{"compound": "4Hb-TaS₂", "method": "rVV10", "volume [Å³ per atom]": 19.7, "experiment": "TaS2 (Fmm2): volume 35.06 Å³/atom (diffraction)"}
{"compound": "Ta5Cu", "space_group": "C2/m", "method": "r2SCAN+rVV10", "volume [Å³ per atom]": 16.9}